BrCs4IO (space group I4mm)
functional: PBEsol
remark: without LO-TO splitting
highest Γ-point phonon frequency: 206 1/cm

h-magnesium oxide, (11-20) in-plane biaxial strain of -1.5%
functional: PBEsol on HSE06 bands with spin–orbit coupling
mean mobility of electrons over crystal directions at 300 K: 316.2 cm²/(V s)
mean electron mobility in the plane of strain at 300 K: 309.2 cm²/(V s)
electron mobility μ_⊥ (perpendicular to the strained plane, T = 300 K): 330.2 cm²/(V s)
experiment: unstrained MgO (Fm-3m): electron mobility = 10 cm²/(V s)

Au2BaP2 (space group I4/mmm)
functional: HSE06
density of states within about 0.2 eV of the Fermi energy: 0.145 states/eV per atom

Al4N3P (space group P3m1)
functional: LDA
density of states within about 0.2 eV of the Fermi energy: 0.079 states/eV per atom

sodium (space group Im-3m), (111) in-plane biaxial strain of -0.75%
functional: EAM (force field)
strain energy per atom: 0.227 meV/atom
⟨σ_∥⟩ (tension positive): -0.124 GPa

GePdZr (space group P63mc)
functional: PBEsol
room-temperature resistivity: 54.3 micro-ohm cm

Zn3Ru (space group P63/mmc)
functional: MACE-MPA-0 (machine-learned potential)
V/N: 13.8 Å^3/atom
experiment: Zn3Ru (I4/mmm): volume = 13.80 Å³/atom (293 K, diffraction)

Cd2Rh3Sb (space group P-3m1)
functional: PBEsol
formation energy from the elements: -0.26 eV atom⁻¹

ordered Zr0.75Ti0.25S2 (space group R-3m), 8 GPa
functional: r²SCAN+D3(BJ)
a-axis length: 7.030 angstrom
lattice parameter c: 16.36 angstrom
mass per unit volume: 4.113 g cm⁻³
mean NN distance: 2.451 angstrom
distance from zirconium to the closest atom in its first coordination shell: 2.504 angstrom
distance from zirconium to the furthest atom in its first coordination sphere: 2.517 angstrom

ordered NiAl0.75In1.25 (space group P-43m)
functional: PBEsol
maximum zone-centre vibrational frequency of the computational cell: 250.4 1/cm
ΔE_mix vs. Fm-3m NiIn2 and Fm-3m NiAl2: 52.93 meV/atom

Pd5SbSc (space group P4/mmm)
functional: SevenNet-l3i5 (machine-learned potential)
C44: 50.68 GPa
VRH Poisson's ratio: 0.364
polycrystalline longitudinal sound velocity: 4.398 km s⁻¹
transverse wave speed c_T in a polycrystalline solid: 2.034 km s⁻¹
elastic Debye temperature θ_D: 262.1 K

aluminum phosphide (space group P42/mnm), (100) in-plane biaxial strain of +0.5%
functional: HSE06
computed direct gap E_g,dir: 2.528 eV
experiment: unstrained AlP (F-43m): smallest direct gap = 3.56 eV (300 K)

cubic indium nitride, (110) in-plane biaxial strain of -1.5%
functional: r²SCAN
softest optical mode frequency at q = 0 (negative if unstable): 467.4 1/cm

calcium hexafluorosilicate (space group Fm-3m)
functional: SCAN+rVV10
formation energy from the elements: -3.78 eV atom⁻¹
experiment: CaSiF6 (tetragonal): formation enthalpy = -2824 kJ/mol, or -3.659 eV/atom (298.15 K)

AlNi2 (space group P-62m)
functional: HSE06
computed band-gap energy: 0.00 eV

GeHfTi (space group P4/nmm)
functional: HSE06
remark: doubtful: it includes the strain energy of another functional's geometry
formation energy from the elements: -0.40 eV atom⁻¹

HgZnSeTe (space group R3m)
functional: r²SCAN
formation energy from the elements: -0.39 eV atom⁻¹

S2Se3TeZr3 (space group P1)
functional: rVV10
VRH shear modulus G: 20.71 GPa
E_Hill: 51.30 GPa
VRH Poisson's ratio: 0.238

Al4Co2Fe (space group I4/mmm)
functional: MACE-MPA-0 (machine-learned potential)
C44: 101.2 GPa
VRH Poisson's ratio: 0.245
polycrystalline longitudinal sound velocity: 7.282 km s⁻¹
transverse wave speed c_T in a polycrystalline solid: 4.233 km s⁻¹
elastic Debye temperature θ_D: 594.5 K

AlSnTe3 (space group P-31m), (0001) in-plane biaxial strain of +2%
functional: LDA
remark: without LO-TO splitting
highest Γ-point phonon frequency: 266 1/cm

BCl2F (space group Cmcm)
functional: rVV10
remark: without LO-TO splitting
highest Γ-point phonon frequency: 1209 1/cm

Cu2Au7 (space group P-31m)
functional: r²SCAN
mass per unit volume: 16.94 g cm⁻³
mean NN distance: 2.739 angstrom
a-axis length: 5.005 angstrom
lattice parameter c: 6.805 angstrom
mean nearest-neighbour (NN) distance of copper for a coordination number of 12: 2.812 angstrom

MgPb4S3Se2 (space group Imm2)
functional: PET-MAD-S 1.6 (machine-learned potential)
remark: doubtful: the cell and its end members may not have kept one structure
ΔE_mix vs. Immm MgPb4S5 and Immm MgPb4Se5: 4.924 meV/atom

Cu2ZnSnS2Se2 (space group C2)
functional: SevenNet-l3i5 (machine-learned potential)
incompressibility: 62 GPa